{"formula": "tetragonal CuInTe2", "sg": "#122", "case": "(110) facet, against: TiO2", "xc": "HSE06, with the vacuum from r2SCAN+rVV10", "ionization energy I from DFT-HSE06 [eV]": 5.14, "EA (HSE06) [eV]": 4.12}
{"formula": "RbLaS2", "sg": "R-3m", "xc": "r2SCAN+rVV10", "volume per atom [Å^3/atom]": 30, "lab value": "volume = 30.54 Å³/atom (293 K, diffraction)"}
{"formula": "rosiaite-type PbSb2O6", "xc": "a learned potential, on slabs that it relaxed and DFT didn't", "mean surface energy γ of the equilibrium morphology (slabs relaxed by ML force field, not by DFT) [J m⁻²]": 0.89, "surface area share of the dominant form in the equilibrium morphology (slabs relaxed by ML potential, not DFT) [%]": 33, "equilibrium crystal shape (ECS) flatness (slabs relaxed by ML potential, not DFT)": 2.04, "Wulff shape elongation (MLIP-relaxed slabs, no DFT relaxation)": 1, "equilibrium morphology sphericity (slabs optimised by ML potential, not by DFT)": 0.88}
{"formula": "monoclinic Ag2CrO5", "sg": "#12", "xc": "r2SCAN", "volume per atom [Å^3/atom]": 16}
{"formula": "Ge: germanium with 1 F and 1 Ge added, in charge state +1, structure 0ec799", "xc": "Our DFT code (PBEsol)", "E − E_start [eV]": -0.99}
{"formula": "tetragonal ZrTiGe", "sg": "#139", "case": "(001) facet", "xc": "RPBE", "RPBE activation energy for NH3 dissociation from the gas phase [eV]": 0.34, "activation barrier E_a for NH3(ads) dissociation calculated with the RPBE functional [eV]": 0.97, "RPBE energy of the NH3 dissociation transition state relative to the gas-phase molecule and clean surface [eV]": 0.34, "RPBE E_ads(NH3, molecular) [eV]": -0.63, "dissociative chemisorption energy of NH3 with fragments on neighbouring sites at the RPBE level [eV]": -1.05}
{"formula": "H–Si–Si(O)–OCH3 surface dimer under −0.5% strain", "xc": "PBE", "energy cost of strain and steric crowding [eV per dimer]": 0.88, "ionization potential [eV]": 4.29}
{"formula": "trigonal Ag2ZrCl6", "sg": "#162", "xc": "PBEsol", "volume per atom [Å^3/atom]": 23}
{"formula": "Si with 5% Ge, doped with 10^17.2 cm⁻³ Ga, grown at 450 °C", "xc": "VASP (PBEsol)", "remark": "an upper limit", "log10(compensating charge concentration [cm^-3])": 12}
{"formula": "AlN: AlN with 1 C, 1 Sc and 3 H added, and 1 Al removed, structure 70b07b", "xc": "Our DFT code (PBEsol)", "E − E_start [eV]": -0.69}
{"formula": "orthorhombic SrCaSiS4", "sg": "#62", "xc": "r2SCAN", "volume per atom [Å^3/atom]": 26}
{"formula": "Sr3YCoO6", "sg": "R-3c", "xc": "r2SCAN", "D_calc [g cm⁻³]": 5.59, "E_coh [eV/atom]": 5.71}
{"formula": "Ag/Pd(100) grown at +2% strain, 330 K and 0.1 ML s⁻¹", "xc": "VASP (PBE)", "step-edge descent barrier [eV]": 0.491, "log10 of the island density in cm⁻²": 12.31, "relative exposed seed area (1 ML deposited) [%]": 9.89, "fraction of atoms incorporated into the seed layer by exchange [%]": 0.0}
{"formula": "InSe (dopant: Cd, doping density: 10^17.45/cm³, growth: 650 °C at anion share 1)", "xc": "Our DFT code (r2SCAN)", "log10 of the hole concentration in cm⁻³": 17.33, "log10 of the solid solubility limit in atoms/cm³": 17.59, "supersaturation of the dopant [eV]": -0.0287}
{"formula": "orthorhombic LaRhBi", "sg": "#62", "case": "compare: mixture", "xc": "BEEF-vdW", "DFT formation energy E_form (BEEF-vdW) [eV/atom]": -0.749, "BEEF-vdW ensemble standard deviation of the formation energy [eV/atom]": 0.125, "ensemble error estimate for the energy with respect to the mixture of competing phases [meV/atom]": 62, "proportion of ensemble members predicting it to be more stable than the competing-phase mixture [%]": 41}
{"formula": "NaCl-type ZrS", "xc": "r2SCAN+rVV10", "heat of formation [eV/atom]": -1.6}
{"formula": "monoclinic WO3", "sg": "#14", "case": "(102) facet, against: Si", "xc": "r2SCAN+rVV10", "ionisation potential from a semi-local functional [eV]": 9.18, "E_vac − E_CBM (semilocal DFT) [eV]": 6.84}
{"formula": "tetragonal K3W2Co4As6", "sg": "#119", "xc": "r2SCAN", "largest atom-resolved magnetic moment [μB]": 1.48, "magnetisation μ_0M [T]": 0.00, "abs(P(E_F)) [%]": 0.0, "energy of the lowest non-ferromagnetic order relative to the ferromagnetic state [meV per magnetic atom]": -9}
{"formula": "ZnGa2ZrN4", "sg": "R3m", "xc": "DD-r2SCANH with spin-orbit coupling", "calculated E_gap [eV]": 3.2}
{"formula": "BaGaGe", "sg": "P63/mmc", "xc": "r2SCAN+rVV10", "net magnetic moment μ [μ_B/atom]": 0.0}
{"formula": "+0.72%-strained surface with H3C–Si(O)–Si–CH3 dimers", "xc": "Quantum ESPRESSO (PBE, equivalent core)", "Si 2p binding energy shift of the right atom [eV]": 0.12}
{"formula": "tetragonal PbTiO3", "sg": "P4mm", "xc": "HSE06", "calculated E_g (direct) [eV]": 3.58}
{"formula": "AcAuSb", "sg": "P63/mmc", "case": "(0001) surface", "xc": "PET-MAD, on a structure that it relaxed and DFT didn't", "C adsorption energy from a machine-learned potential (structure relaxed with the same potential) [eV]": 2.63, "CO adsorption energy from relaxation with a machine-learned potential [eV]": -1.99, "adsorption energy difference E_ads(C) − E_ads(CO) from MLIP relaxations [eV]": 4.62}
{"formula": "gamma-GaSe", "xc": "HSE06+D3", "net magnetic moment μ [μ_B/atom]": 0.0}
{"formula": "Ge, doped with 10^20 cm⁻³ Ga, grown at 700 °C", "xc": "Our DFT code (r2SCAN)", "remark": "an upper limit", "log10(compensating charge concentration [cm^-3])": 12}
{"formula": "monoclinic NbOBr2", "sg": "#5", "case": "(100) facet", "xc": "r2SCAN+rVV10", "E_vac − E_CBM (semilocal DFT) [eV]": 4.86, "ionisation potential from a semi-local functional [eV]": 5.95}
{"formula": "orthorhombic KInClF3", "sg": "#63", "case": "(010) facet", "xc": "band alignment in G0W0 (on r2SCAN's bands)", "G₀W₀ ionisation potential (IP) [eV]": 10.04, "G0W0 electron affinity of the most stable surface [eV]": 2.07}
{"formula": "(111)-oriented silicon with 66.7% H and 33.3% I surface coverage at −2.5% strain", "xc": "VASP (PBE)", "E_grafting [eV per site]": -0.247, "ionization potential (IP) [eV]": 4.72, "electron affinity (EA) [eV]": 4.44}
{"formula": "Pt2CdZn", "sg": "P4/mmm", "xc": "PBE", "net magnetic moment μ [μ_B/atom]": 0.0}
{"formula": "tetragonal DyIrSi3", "sg": "#107", "case": "(100) facet", "xc": "r2SCAN", "WF [eV]": 4.3}
{"formula": "trigonal Ti4VSn3", "sg": "#162", "xc": "r2SCAN", "calculated E_gap [eV]": 0.0}
{"formula": "tetragonal BaLa2PdO5", "sg": "#127", "xc": "r2SCAN", "net magnetic moment μ [μ_B/atom]": 0.0}